Within GGA-PBEsol, triclinic SnPbCl4 (space group P-1) is found to have a calculated lowest direct bandgap of 2.938 eV. Within HSE06@PBE, trigonal In2GaN3 (space group P-3m1) (biaxially strained by +2% in the (0001) plane) is found to have a calculated lowest direct bandgap of 1.354 eV. Within GGA-PBEsol, tetragonal HfZrRu2P2 (space group P-4m2) is found to have a mean density of states in a window of roughly ±0.2 eV centred on EF of 1.156 states/eV per atom, a Voigt–Reuss–Hill shear modulus of 47.96 GPa, an isotropic Young's modulus in the Voigt–Reuss–Hill (VRH) scheme of 131.9 GPa, an elastic constant C11 of 241.0 GPa, an elastic constant C12 of 141.6 GPa and an elastic constant C13 of 146.5 GPa. tetragonal Sr2CaRuS6 (space group I4/m) was studied in r²SCAN, where its volumetric mass density equals 3.782 g/cc, its average nearest-neighbor distance equals 2.491 angstrom, its lattice constant a equals 6.319 angstrom, its cell length c equals 11.19 angstrom and its mean first-shell distance at the S site equals 2.312 angstrom. Within HSE, cubic Mg2LaAg (space group F-43m) is found to have a bulk modulus B of 46 GPa. Within r²SCAN+D3(BJ), trigonal Pt4SSe7 (space group P3m1) is found to have a V/N of 20.7 A^3/atom. Within PET-OMAD-S (machine-learned potential), gurimite (Ba3V2O8) is found to have a V/N of 15.6 A^3/atom. As measured, it has a volume of 15.79 Å³/atom (diffraction). orthorhombic SnSi4C (space group Imm2) (at 12 gigapascals) was studied in DFT-LDA, where its V/N equals 16.4 A^3/atom. Zr2AgZn (space group Pmm2) was studied in GGA-PBEsol, where its resistivity ρ at 300 K equals 39.5 micro-ohm cm. rhombohedral KLi2As (space group R3m) was studied in GGA-PBEsol (remark: without LO-TO splitting), where its maximum zone-center phonon frequency (no LO-TO splitting) equals 442 1/cm. Within HSE, ReB2-type RuB2 (ε_[0001] = +1%, uniaxial) is found to have a mean density of states in a window of roughly ±0.2 eV centred on EF of 0.212 states/eV per atom, a strain energy per atom of 2.450 meV per atom and an axial stress under uniaxial loading (tensile positive) of 8.447 GPa. Within r²SCAN, cubic Ba2AgSb (space group Fm-3m) is found to have a volumetric mass density of 5.805 g/cc, an average nearest-neighbor distance of 3.605 angstrom, a lattice constant a of 8.325 angstrom and a mean Ba-site bond distance (CN = 8) of 3.605 angstrom.